Computed values

With DFT-r2SCAN, we obtain for hexagonal V5Ni (space group No. 194) a unit cell dimension a of 4.771 Å, a c of 7.961 Å, a ρ of 6.631 g/cm^3, an average distance from each atom to its closest neighbor of 2.492 Å, a shortest bond length from V to its first coordination sphere of 2.319 Å and a d_max from V to its first coordination shell of 3.101 Å.

Calculations on orthorhombic SrMnSn2O7 (space group No. 40) with PBE+U yield a unit cell dimension a of 7.174 Å, a unit cell dimension b of 18.59 Å and a c of 5.356 Å.

Experiment gives unstrained Zn3Sb2 (orthorhombic) a density of 6.33 g/cm³. Calculations on Zn3Sb2 (space group C2/m) (-2.4% biaxial strain in the (010) plane) with DFT-r2SCAN yield a unit cell dimension a of 16.11 Å, a unit cell dimension b of 4.502 Å, a c of 7.440 Å, a ρ of 5.958 g/cm^3, an average distance from each atom to its closest neighbor of 2.554 Å and a shortest bond length from Sb to its first coordination sphere of 2.576 Å.

Calculations on W2ZrS5Te (space group P3m1) with r²SCAN+D3(BJ) yield a unit cell dimension a of 3.352 Å, a c of 18.89 Å, a ρ of 6.748 g/cm^3 and an average distance from each atom to its closest neighbor of 2.498 Å.

Calculations on monoclinic ZrMo2Se4Te2 (space group No. 8) (biaxial ε∥ = +1.5%, (010) plane) with r²SCAN+rVV10 yield a unit cell dimension a of 13.92 Å, a unit cell dimension b of 3.425 Å, a c of 10.68 Å, a ρ of 6.484 g/cm^3, an average distance from each atom to its closest neighbor of 2.607 Å and a shortest bond length from Se to its first coordination sphere of 2.522 Å.

Calculations on rhombohedral GaBiO (space group No. 166) with r²SCAN+rVV10 yield a unit cell dimension a of 3.320 Å, a c of 34.16 Å, a ρ of 9.004 g/cm^3 and an average distance from each atom to its closest neighbor of 2.393 Å.

Calculations on trigonal ordered In0.125Ga0.375Al0.5N (space group No. 156) with DFT-HSE06 yield a unit cell dimension a of 3.181 Å, a c of 20.72 Å, a ρ of 4.973 g/cm^3, an average distance from each atom to its closest neighbor of 1.915 Å, a shortest bond length from Al to its first coordination sphere of 1.867 Å and a d_max from Al to its first coordination shell of 1.923 Å.

Experiment gives C7H4Cl2O (P21) a = 3.809, b = 14.889, c = 6.201 Å (single crystal, 120 K, single-crystal X-ray diffraction, on the paper's own axes). With HSE06+D3, we obtain for monoclinic C7H4Cl2O (space group No. 4) (biaxial ε∥ = -3%, (001) plane) a unit cell dimension a of 3.785 Å, a unit cell dimension b of 14.45 Å, a c of 6.459 Å, a ρ of 1.646 g/cm^3, an average distance from each atom to its closest neighbor of 1.250 Å and a shortest bond length from H to its first coordination sphere of 1.081 Å.